Simulation summary

[GGA-PBEsol] SnPt, (10-10) slab, ~7 Å thick, outermost Sn replaced by Pb: mean distance to the nearest neighbour = 2.682 Å, height between the outermost atoms = 5.923 Å, distance from a replaced site to the nearest atom of the rest of the film = 2.806 Å
[GGA-PBEsol] NbTiC2 (space group R-3m), neutral Ti vacancy (V_Ti), 28-site supercell, all Δμ = 0 relative to the elemental phases: defect formation energy = 7.0 eV
[SevenNet-0+D3(BJ) (machine-learned potential)] sillimanite (Al2SiO5): energy of formation = -3.0 eV/atom; vs experiment: formation enthalpy -2585.8 kJ/mol, or -3.35 eV/atom (sillimanite, 298.15 K)
[GGA-PBE] Fe2RbAs2 (space group I4/mmm), (101) face, 3.6 Å thick: work function = 3.9 eV
[PET-OMat-S (machine-learned potential)] GaAlIn2PAs3 (space group Pmm2): volume = 26 Å³/atom
[PW91] indium monotelluride (space group P63/mmc), two-dimensional structure, 3-layer-thick film: electron affinity = 4.3 eV
[GGA-PBEsol] WTa2CN2 (space group Amm2), (010) face, 5.8 Å thick: mean distance to the nearest neighbour = 2.103 Å, distance between the film's outermost nuclei = 4.246 Å, shortest distance between two atoms = 2.038 Å
[PBE+D3(BJ)] Zn2CaSi2 (space group Imm2), (100) face, 8.2 Å thick: computed band gap = 0.0 eV
[GGA-PBEsol] In5AlAg6O12 (space group P-31m): energy of mixing from AgInO2 and AgAlO2 in the P63/mmc structure = 20.25 meV/atom
[GGA-PBE] NbTiHf2N4 (space group Pmn21), Na dopant on a Hf site (Na_Hf) (site 2 of 2), 25% Na substitution: density of states within about 0.4 eV of the Fermi level = 0.277 states/eV per atom
[GGA-PBE] Li6Sb2Se3S3 (space group P1): hole mass (harmonic mean over directions) = 1.143 m_e, energy of mixing from Li3SbS3 and Li3SbSe3 in the R-3 structure = 4.016 meV/atom
[HSE06@PBE] Zn2PI, two-dimensional structure (remark: doubtful): electron affinity = 2.3 eV
[r²SCAN+D3(BJ)] WTaS3Se (space group P3m1), As dopant on a Se site (As_Se), 1 of 4 replaced: substitution energy = 1.7 eV
[GGA-PBEsol] Ag3LiSe2 (space group C2/m): volume = 20 Å³/atom
[r²SCAN] MoWSi4 (space group Cmmm), neutral Mo vacancy (V_Mo), 36-site supercell, all Δμ = 0 relative to the elemental phases (remark: doubtful: it includes the strain energy of another functional's geometry): defect formation energy = 3.9 eV
[r²SCAN] Al3In2P4As (space group R3m), (11-20) face, 6.0 Å thick: computed smallest direct gap = 0.845 eV
[PBE+D3(BJ)] MoWS4 (space group Cm): lattice constant a = 12.16 Å, lattice constant b = 3.155 Å, lattice constant c = 5.466 Å, density = 6.537 g/cm³, mean distance to the nearest neighbour = 2.401 Å, β of the conventional cell = 98.62 °
[r²SCAN] gallium niobate (space group I-4m2): volume = 12 Å³/atom; vs experiment: GaNbO4 (C2): volume 12.59 Å³/atom (diffraction)
[GGA-PBEsol] TiZrSr2O6 (space group I4/m), F dopant on an O site (F_O) (4-fold site), 16.7% F substitution (remark: doubtful: the moment doesn't fit the electron count, so bands are partly filled on this k-mesh): computed widest gap near the Fermi level = 2.974 eV, computed gap between filled and empty levels = 0.000 eV
[r²SCAN] Rh3YC (space group Pm-3m), neutral C vacancy (V_C), 40-site supercell, all Δμ = 0 relative to the elemental phases: defect formation energy = -0.2 eV
[RPBE] fluorite-type cobalt disilicide (space group Fm-3m), (111) face, 12.3 Å thick: work function = 4.9 eV; vs experiment: CoSi2 (Fm-3m): work function 4.4 eV (approximate mid-value of reported values)
[LDA] 3R-calcium disilicide (space group R-3m), Ni dopant on a Si site (Ni_Si), doped at 1 in 32, biaxially strained by -1.2% in the (0001) plane: density of states within about 0.4 eV of the Fermi level = 0.278 states/eV per atom
[GGA-PBEsol] Hg2SSe (space group Cm): volume = 27 Å³/atom
[GGA-PBE] Cu2O (space group Pn-3m), F substituting for O, 1 in 8: lattice constant a = 4.368 Å, mean distance from the doped site to its 4 nearest neighbours = 2.045 Å, change in volume per atom = 3.027 %